Simulation summary

r²SCAN predicts that Pt<sub>3</sub>Tl<sub>2</sub>SeS [R3m] (remark: doubtful: it relaxed to a cell whose proportions differ from the given one's by over 8%) has a density of states within about 0.2 eV of the Fermi level of 0.540 states/eV per atom, a shear modulus (Hill average) of 9.14 GPa, a Young's modulus (Hill average) of 25.05 GPa, an elastic constant C11 of 90.43 GPa, an elastic constant C12 of 81.13 GPa and an elastic constant C13 of 24.18 GPa.
PBEsol predicts that Fe3Se4 [Fd-3m] (remark: not the ground state) has a formation energy of -0.18 eV per atom. In the lab, Fe3Se4 (C2/m) shows a formation enthalpy of -235 kJ/mol (powder, 298.15 K, assessed thermochemical data).
HSE06 gives GaB<sub>4</sub>P<sub>5</sub> [R3m] (-1.5% equibiaxial strain in (0001)) a calculated band gap of 0.00 eV.
PBEsol gives SrPdP<sub>2</sub>O<sub>6</sub> [R3] a calculated smallest direct gap of 0.922 eV.